Simulation summary

formula; space group; system; observed; method; volume per atom [Å³/atom]
scheelite-type MoBaO4; #88; +1.5% biaxial strain in the (001) plane; unstrained MoBaO4 (I41/a): volume 16.67 Å³/atom (298 K, diffraction); vdW-DF; 18.3
Ti; P6/mmm; -2.4% uniaxial strain along [1-100]; unstrained Ti (P63/mmc): volume 17.66 Å³/atom (diffraction); DFT (PBEsol); 16.3
Mo3TiCN; #44; -; -; r2SCAN meta-GGA; 12.1
W5Nb3; #65; -; -; HISS; 16.3
Cu2GeS3; #157; -; -; PET-MAD-S 1.6 (machine-learned potential); 18.5
Pd2Ti; #71; -; -; r2SCAN meta-GGA; 15.2
Pb2Be4S3Se3; P3m1; -; -; PET-MAD-S 1.6 (machine-learned potential); 21.2
Cd2GeTe4; #82; -; -; DFT-LDA; 31.0
GaAlY6CN; #216; -; -; DFT-LDA; 21.0
SnGe; #156; at 3 GPa; -; DFT-LDA; 26.1
HfCd2O4; #12; +2.25% biaxial strain in the (001) plane; -; optB88-vdW; 14.1
HgCdMg2Te4; #156; +1% biaxial strain in the (0001) plane; -; HSE06 hybrid DFT; 35.0
RuPtW; #129; -; -; HSE06 hybrid DFT; 14.7
MoW3S2Se6; #156; +1.5% biaxial strain in the (0001) plane; -; HSE06+D3(BJ); 18.8
Ti2HfScSb2; #107; -; -; MS0; 20.3
TiZrSe4; #10; -1% uniaxial strain along [010]; unstrained TiZrSe4 (P2/m): volume 23.13 Å³/atom (diffraction); r²SCAN+D3(BJ); 23.5
Ru3Rh2Pt; P3m1; -; -; DFT-LDA; 13.4
AlGaTi4N2; #187; -; -; WC; 12.9
Ga2InP3; #119; +1.2% biaxial strain in the (001) plane; -; DFT (PBEsol); 22.0
AlZr5; #65; -; -; PET-OMat-S (machine-learned potential); 21.8
Ag3ScIn2Se6; C2/m; -; -; r²SCAN+SOC; 27.4
ZnTe; #181; +0.75% uniaxial strain along [0001]; unstrained ZnTe (F-43m): volume 28.22 Å³/atom (diffraction); DFT-LDA; 24.8
MnBaK2Br6; #164; -; -; MACE-MPA-0 (machine-learned potential); 41.9
RbNaZn2As2; P4mm; -; -; HSE06 hybrid DFT; 25.0
Sr2Tl3GaP4; Cm; -; -; SOGGA11; 27.2
LiYSe2; P3m1; -; -; PET-MAD-S 1.6 (machine-learned potential); 25.4
AlVO4; F-43m; at 4.5 GPa; -; LDA+U; 20.1
Ni5Hf; #65; -1.5% biaxial strain in the (100) plane; -; DFT (PBEsol); 11.6
TaW5N6; #156; -; -; DFT-LDA; 11.6
Mo2ZrC; #65; -; -; SG4; 14.6
SnHf2S2Se4; #156; -1.5% biaxial strain in the (0001) plane; -; r²SCAN+D3(BJ); 24.0
Ac2CdO4; #139; -; -; DFT-LDA; 16.1